DFT results

formula, symmetry, system, theory, volume [Å³/atom], experiment
GeSb2S4, No. 160, -1.6% (0001) biaxial strain, LDA, 21.2, -
Co3SeSn2Te, No. 160, -4.5% (10-10) biaxial strain, PET-OMat-S (machine-learned potential), 17.0, -
Li2O, No. 224, -, PET-OMat-S (machine-learned potential), 12.2, Li2O (Fm-3m): volume 8.26 Å³/atom (diffraction)
NbSF2, No. 123, -4.5% (001) biaxial strain, PBEsol, 17.6, -
CrMo3O12, No. 6, +1% [010] uniaxial strain, r2SCAN+rVV10, 12.1, -
TiO2, No. 227, -0.8% [001] uniaxial strain, PET-MAD-S 1.6 (machine-learned potential), 24.1, unstrained TiO2 (P42/mnm): volume 10.41 Å³/atom (diffraction)
GaInAsN, No. 160, -, PET-OMAD-S (machine-learned potential), 18.7, -
B2 CoAl, No. 221, -, PBEsol, 11.2, -